Computed values

Q: What does r²SCAN give for AuPt2Ti2 [#127]?
A: The ε_2^inter(0.5 eV) is 54, the ε_2^inter(0.75 eV) is 44, the ε_2^inter(1 eV) is 39, the ε_2^inter(1.25 eV) is 35, the ε_2^inter(1.5 eV) is 26 and the ε_2^inter(2 eV) is 22.

In experiments on Mn4Ta2O9 (P-3c1), the bulk modulus is 153.3 GPa (powder, high-pressure synchrotron XRD). In experiments on Mn4Ta2O9 (hexagonal, Mn4Nb2O9 type, P-3c1), the density is 6.81 g/cm³ (X-ray density).
Q: What does r²SCAN+U give for Mn4Ta2O9 [Cc]?
A: The shear modulus is 64.6 GPa, the modulus of elasticity in tension is 171 GPa, the Poisson's ratio is 0.32, the ρ is 6.89 g/cc, the hydrostatic bulk modulus is 160 GPa and the elastic anisotropy (universal index) is 0.15.

Q: What does r²SCAN give for AuKS3Zr [#11]?
A: The calculated band gap is 0.5 eV.

Task: estimate the r²SCAN result for C3Sc4W2Zn3 [#15].
Answer: number of electrons in occupied 2p states per C atom 3.4 and carbon 2p band centre (filled states only, Fermi level at zero) -3.70 eV

Q: What does r²SCAN give for Ag5Au3S4 [#1]?
A: The number of electrons in occupied 4d states per Ag atom is 9.8, the normalized first moment of the occupied Ag 4d projected density of states about the VBM is -3.51 eV, the number of electrons in occupied 5d states per Au atom is 9.5, the normalized first moment of the occupied Au 5d projected density of states about the VBM is -3.49 eV, the number of electrons in occupied 3p states per S atom is 4.8 and the normalized first moment of the occupied S 3p projected density of states about the VBM is -3.29 eV.

Task: estimate the r²SCAN result for Au3Mg6Sr2 [#189].
Answer: formation energy from the elements -0.4 eV atom⁻¹

Q: What does r²SCAN give for Ge2NiSn3Y3 [#189]?
A: The bare conduction-electron plasma energy E_p is 3.77 eV, the minimum unscreened plasma energy over polarizations is 2.77 eV, the lowest plasmon energy is 14.47 eV, the plasmonic figure of merit −ε′/ε″ at 633 nm is 0.09, the solar absorptivity of the opaque material is 41 % and the visible light transmittance of a 10 nm film is 20 %.

Task: estimate the r²SCAN result for AsCuLaP [#139].
Answer: absorption cross section per particle volume (C_abs/V) for a small sphere immersed in water, 400 to 700 nm 14 μm²/μm³ and absorption cross section per particle volume (C_abs/V) for a small sphere immersed in water, 700 to 1350 nm 6.4 μm²/μm³

Task: estimate the r²SCAN+rVV10 result for SiI3 [R-3].
Answer: energy above hull (E_hull) 0.0 meV per atom, cohesive energy per atom 2.69 eV atom⁻¹, ρ 4.15 g/cc and spin-orbit-corrected formation energy per atom -0.379 eV atom⁻¹

Q: What does r²SCAN+rVV10 give for Au3Bi2Sn2 [#12]?
A: The C44 is 13.5 GPa, the C55 is 23.0 GPa, the C66 is 20.3 GPa, the C15 is -11.8 GPa, the C25 is -6.8 GPa and the C35 is -9.2 GPa.

Task: estimate the HSE result for FrFe2Br8 [C2/m].
Answer: max. abs. magnetic moment per Fe atom (within atomic spheres) 3.88 μB and max. abs. magnetic moment per Br atom (within atomic spheres) 0.15 μB

Q: What does r²SCAN+U+rVV10 give for Cl6CrInV [#149]?
A: The energy above hull (E_hull) is 43 meV per atom and the ρ is 3.04 g/cc.

Task: estimate the r²SCAN+U result for Cl5LiPu [#15].
Answer: energy above hull (E_hull) 34 meV per atom and ρ 3.30 g/cc

Q: What does r²SCAN give for Ba2Pt6GaB [R-3m]?
A: The total DOS at the Fermi energy calculated with SOC is 0.41 per eV per atom.

Task: estimate the r²SCAN+U+rVV10 result for CsTl2MoCl8 [P2/m].
Answer: average electron effective mass 1.80 m₀

Q: What does r²SCAN give for K2TeO3 [P-3]?
A: The formation energy from the elements is -1.6 eV atom⁻¹.